When SrLaCd₂Si₂ (No. 51) is calculated with r2SCAN+rVV10 (remark: doubtful: it includes the strain energy of another functional's geometry), the E_form is -0.48 eV atom⁻¹.
We ran PBEsol on YSc₆InN₈ (No. 12) (+3% biaxial strain in the (001) plane, other dimensions held) and found that its electron band mass is 0.27 m_e.
When SnS2 (R-3m) (on the lattice of SnSe2) is calculated with vdW-DF-cx, the calculated band gap is 0.82 eV. As measured, unstrained SnS2 (P-3m1) has a band gap of 2.28 eV (single crystal, XPS and inverse photoemission).
When HfCo₆Ge₆ (No. 191) is calculated with HSE06, the calculated band gap is 0.00 eV.
We ran PBEsol on UPt4Cd (F-43m) (remark: not the ground state) and found that its average volume per atom is 17.6 Å³ per atom.
When LiSr2AgO4 (P4/mmm) is calculated with LDA (remark: doubtful), the hole effective mass (harmonic mean over directions) is 1.461 m_e.
When Pd₇In (No. 139) (at 5 GPa) is calculated with PBEsol, the density of states N(E) averaged over approximately EF ± 0.2 eV is 1.235 states/eV per atom.
We ran r2SCAN on Rh3IrAl4 (P4/mmm) (-1% biaxial strain in the (110) plane) and found that its average volume per atom is 13.1 Å³ per atom.
We ran PBEsol on Cr₃FeAl₄ (No. 123) (remark: not the ground state) and found that its density of states N(E) averaged over approximately EF ± 0.2 eV is 0.794 states/eV per atom, its spin polarization near the Fermi level is -34.64 % and its maximum local spin moment is 2.431 μB.
When VMnPt₄Al₂ (No. 99) (+2.25% shear strain between [100] and [001]) is calculated with PBEsol+DMFT, the long-time d-shell moment in the paramagnet (maximum over sites) is 3.615 μB and the highest instantaneous on-site magnetic moment of the d electrons is 3.755 μB.
We ran SevenNet-l3i5+D3(BJ) (machine-learned potential) on ordered Al₀.₅Ga₀.₅Te (No. 8) (remark: without LO-TO splitting) and found that its highest phonon wavenumber at q = 0 (without LO–TO splitting) is 354 cm-1.
When ordered Hf₀.₇₅Ti₀.₂₅RhSi (No. 2) is calculated with PET-OMAD-S (machine-learned potential), the vt (polycrystal) is 2.904 km s⁻¹ and the Debye temperature from elastic constants is 390.5 K.